GaIr₂Mg in Fm3̄m, no. 225
functional: PBEsol
remark: without LO-TO splitting
highest zone-center phonon frequency: 350 cm⁻¹

Ag2ZnSnTe4 in I-4, +0.75% biaxial strain in the (001) plane
functional: SOGGA
remark: without LO-TO splitting
highest zone-center phonon frequency: 180 cm⁻¹

ordered AlAs₀.₄Sb₀.₆ in R3m, no. 160
functional: PET-OMat-S (machine-learned potential)
remark: without LO-TO splitting
highest zone-center phonon frequency: 356 cm⁻¹

γ-indium monoselenide in R3m, no. 160, P = 4.5 GPa
functional: PET-OMat-S+D3(BJ) (machine-learned potential)
remark: without LO-TO splitting
highest zone-center phonon frequency: 241 cm⁻¹
measured: InSe (gamma (layered), R3m) at ambient pressure: highest zone-centre phonon = 227 cm⁻¹ (Raman)

Ge₂S₅SnTe in P1, no. 1
functional: r2SCAN+D3(BJ)
remark: without LO-TO splitting
highest zone-center phonon frequency: 356 cm⁻¹

BGaTa₂ in R3m, no. 160, at the lattice parameters of Ta₂GaC
functional: r²SCAN
remark: without LO-TO splitting
highest zone-center phonon frequency: 738 cm⁻¹

Pb5Se4Te in R-3m, at 4 GPa
functional: PBEsol
remark: without LO-TO splitting
highest zone-center phonon frequency: 158 cm⁻¹

Ba₄ClSbTe₂ in I4/mmm, no. 139
functional: r2SCAN+D3(BJ)
remark: without LO-TO splitting
highest zone-center phonon frequency: 115 cm⁻¹

Nb5Fe in P4/mmm
functional: PBEsol
remark: without LO-TO splitting
highest zone-center phonon frequency: 246 cm⁻¹

AuLaO₂ in R3̄m, no. 166, (0001) plane strained biaxially by +1.5%, remaining dimensions unchanged
functional: PBEsol
remark: without LO-TO splitting
highest zone-center phonon frequency: 625 cm⁻¹

niobium monoselenide in P6̄m2, no. 187
functional: r²SCAN
remark: without LO-TO splitting
highest zone-center phonon frequency: 266 cm⁻¹

FeNi₂Te₄ in C2/m, no. 12, P = 2.5 GPa
functional: PET-OMat-S (machine-learned potential)
remark: without LO-TO splitting
highest zone-center phonon frequency: 210 cm⁻¹

GaKMg₂O₄ in I4̄2m, no. 121
functional: MACE-MPA-0 (machine-learned potential)
remark: without LO-TO splitting
highest zone-center phonon frequency: 597 cm⁻¹

titanium dioxide-II in Pbcn, no. 60, uniaxial [010] strain of -1.2%
functional: PBEsol
remark: without LO-TO splitting
highest zone-center phonon frequency: 809 cm⁻¹
measured: unstrained TiO2 (rutile, P42/mnm): highest zone-centre phonon = 826 cm⁻¹ (B2g, highest Raman-active mode)

Cd₃S₃TeZn in P3m1, no. 156
functional: r²SCAN
remark: without LO-TO splitting
highest zone-center phonon frequency: 319 cm⁻¹

HfSiTi in I4/mmm, no. 139
functional: HSE06
remark: without LO-TO splitting
highest zone-center phonon frequency: 356 cm⁻¹